First-principles data

| Compound | Space group | Case | Method | Result | experiment |
|---|---|---|---|---|---|
| Cd3HgBe2Te6 | P3m1 | - | GW (G₀W₀@r2SCAN) | calculated minimum direct energy gap 1.372 eV | - |
| hafnium zirconium titanium sulfide (HfZrTiS6) | P3m1, no. 156 | - | DFT-PBEsol | calculated minimum direct energy gap 0.447 eV | - |
| MgGeP2O8 | C2/m | -2% uniaxial strain along [001] | DFT-HSE06 | calculated minimum direct energy gap 5.609 eV | - |
| cadmium yttrium bismuth oxide (Cd2YBiO6) | R3, no. 146 | - | vdW-DF-cx | calculated minimum direct energy gap 0.714 eV | - |
| NaPSe2 | R3m, no. 160 | - | WC | calculated minimum direct energy gap 0.920 eV | - |
| Rb2P2SO5 | Imm2, no. 44 | in the unit cell of Cs2P2SO5 | DFT (LDA) | calculated minimum direct energy gap 3.702 eV | - |
| Rh2O3(II)-type Ga2O3 | - | under uniaxial strain of -2% in the [001] direction | DFT-HSE06 | calculated minimum direct energy gap 4.480 eV; E_strain 3.641 meV atom⁻¹; uniaxial stress (+ tensile, − compressive) -6.309 GPa | unstrained Ga2O3 (β, C2/m): smallest direct gap 4.9 eV (ARPES) |
| intermetallic BaSrAuBi | F-43m, no. 216 | - | DFT-HSE06 | calculated minimum direct energy gap 1.180 eV; hole effective mass (harmonic mean over directions) 0.228 m_0; Voigt–Reuss–Hill shear modulus 18.05 GPa; Young's modulus (Voigt–Reuss–Hill average) 45.98 GPa; elastic tensor component C11 70.55 GPa; elastic tensor component C12 15.50 GPa | - |
| Sc5C3N | P63mc, no. 186 | - | HISS | calculated minimum direct energy gap 0.837 eV | - |
| Cu2SiS3 | Cmc21, no. 36 | - | DFT-HSE06 | calculated minimum direct energy gap 2.735 eV | Cu2SiS3 (Cc): band gap 2.56 eV (powder) |
| AgAuCl4 | C2/c | +2% biaxial strain in the (001) plane, other dimensions held | HSE06+D3(BJ) | calculated minimum direct energy gap 2.063 eV; E_strain 2.107 meV atom⁻¹; mean in-plane normal stress in the tension-positive convention 0.659 GPa | - |
| TaCa2NO3 | Cmcm, no. 63 | in the unit cell of Sr2TaNO3 | DD-r2SCANH | calculated minimum direct energy gap 2.535 eV | - |